Q: What does DFT (LDA) give for a Mg-on-In substitution (site 2 of 5) in In₅AlAs₆ [#1] (1 in 20) (remark: doubtful: it includes the strain energy of another functional's geometry)?
A: The ΔE_sub is 0.04 eV.

Q: What does MACE-MPA-0 (machine-learned potential) give for Cd₅Zn₂S₇ [#160]?
A: The Hill shear modulus is 17.29 GPa, the E_VRH is 46.83 GPa, the elastic stiffness coefficient c11 is 81.48 GPa, the elastic stiffness coefficient c12 is 39.35 GPa, the elastic stiffness coefficient c13 is 35.84 GPa and the elastic stiffness coefficient c33 is 98.53 GPa.

Task: estimate the SevenNet-0 (machine-learned potential) result for MoReS₄ [#6] (remark: doubtful: it includes the strain energy of another functional's geometry).
Answer: heat of formation -0.61 eV/atom

Task: estimate the DFT-PBEsol result for the (010) surface of Ni3Te2 [P21/m] (5.6 Å film).
Answer: calculated band gap Eg 0.00 eV

Task: estimate the DFT-PBE result for InGa₄P₃As₂ [#160].
Answer: min. optical phonon freq. at Γ (imag. as negative) 37.54 cm^-1

Q: What does HSE06@PBE give for Sn3S2Se4 [C2/m]?
A: The calculated band gap Eg is 1.46 eV.

Q: What does DFT-PBE give for MgZnW₂O₈ [#3]?
A: The calculated largest gap near EF is 3.124 eV and the calculated ε(lowest unoccupied) − ε(highest occupied) is 3.124 eV.

Task: estimate the DFT (LDA) result for CdPb₂Cl₆ [#162].
Answer: incompressibility 50 GPa

Q: What does DFT-PBEsol give for the MnP-type NiSi(001) surface [#62] (5.6 Å film)?
A: The density of electronic states g(E) within roughly 0.2 eV on either side of the Fermi level is 0.648 states/eV per atom.

Q: What does DFT-HSE06 give for the Al₅P₂As₃(100) surface [#119] (4.0 Å film)?
A: The E_vac − E_VBM is 6.18 eV.

Task: estimate the HSE06@PBE result for a sheet of epsilon-InSe [P-6m2] (2 layers).
Answer: calculated band gap Eg 1.61 eV
Experiment gives InSe (P-6m2) an optical gap of 1.9 eV (film, 2 layers, 300 K, photoluminescence).

Task: estimate the WC result for a Ti-on-Sc substitution in ScOs₂ [#194] (1 in 12).
Answer: density of electronic states g(E) within roughly 0.4 eV on either side of the Fermi level 0.921 states/eV per atom

Q: What does DFT-PBEsol give for TiSi₄C₅ [#44]?
A: The calculated band gap Eg is 1.18 eV.

Task: estimate the DFT-r2SCAN result for the (110) surface of SnSe2 [I-42d] (22.3 Å film).
Answer: E_vac − E_VBM 6.33 eV

Task: estimate the HSE06@PBE result for the K₂Pb₂PSb(112̄0) surface [#156] (8.9 Å film).
Answer: E_vac − E_VBM 3.83 eV

Task: estimate the PET-MAD-S 1.6 (machine-learned potential) result for I substituting for Te (next to 3 Mo) in TiMoTe4 [P-6m2] (1 in 16) (remark: doubtful: it includes the strain energy of another functional's geometry).
Answer: ΔE_sub 0.63 eV